{"compound": "PbC", "space_group": "R3̄m, no. 166", "method": "LDA", "mean density of states in a window of roughly ±0.2 eV centred on E_F [states/eV per atom]": 0.338, "Fermi velocity averaged over the Fermi surface [10⁵ m/s]": 7.719}
{"compound": "zinc-blende InSb", "space_group": "F4̄3m, no. 216", "system": "+1% uniaxial strain along [001]", "method": "PBE+D3(BJ)", "remark": "without LO-TO splitting", "maximum zone-center phonon frequency (no LO-TO splitting) [1/cm]": 173, "experiment": "unstrained InSb (zinc blende, F-43m): highest zone-centre phonon = 180 cm⁻¹ (Raman spectroscopy)"}
{"compound": "ordered Mg₀.₅Zn₀.₅SnO₃", "space_group": "R3, no. 146", "method": "HSE06@PBE", "computed direct band gap [eV]": 3.874}
{"compound": "Mo₃ReSe₈", "space_group": "Pmm2, no. 25", "method": "rev-vdW-DF2", "mean density of states in a window of roughly ±0.4 eV centred on E_F [states/eV per atom]": 0.242}
{"compound": "HfGe₂Si₃N₈", "space_group": "C2, no. 5", "system": "-2% biaxial strain in the (001) plane", "method": "r²SCAN", "atomic volume [Å^3/atom]": 10.6}
{"compound": "NaSrP", "space_group": "P-62m", "system": "+1% biaxial strain in the (0001) plane", "method": "PBE", "lowest Γ-point phonon frequency excluding acoustic modes (imaginary reported as negative) [1/cm]": 84.35}
{"compound": "HfTaSi", "space_group": "Pnma, no. 62", "method": "SevenNet-l3i5 (machine-learned potential)", "heat of formation [eV atom⁻¹]": -0.67}
{"compound": "rock-salt KI", "system": "at 3 GPa", "method": "GW (G0W0 from LDA)", "computed direct band gap [eV]": 6.312, "experiment": "KI (Fm-3m) at ambient pressure: band gap = 6.3 eV (direct)"}
{"compound": "CsCdF2I", "space_group": "Pmmm", "system": "-1% biaxial strain in the (001) plane", "method": "PBE", "remark": "doubtful", "direction-averaged hole mass m_h (harmonic mean) [m₀]": 0.703}
{"compound": "Sn₃SSe₅", "space_group": "P3m1, no. 156", "system": "+2% biaxial strain in the (0001) plane", "method": "HSE06@PBE", "computed energy gap [eV]": 0.89, "experiment": "unstrained Sn3SSe5 (alloy, P-3m1): optical gap = 1.41 eV (300 K, piezoreflectance)"}
{"compound": "PtNi3Si4", "space_group": "R3", "system": "at 6 GPa", "method": "PBEsol", "mean density of states in a window of roughly ±0.2 eV centred on E_F [states/eV per atom]": 0.356}
{"compound": "NaBiSn₂O₆", "space_group": "P4mm, no. 99", "system": "at 3 GPa", "method": "PBE", "m_e* [m₀]": 0.27}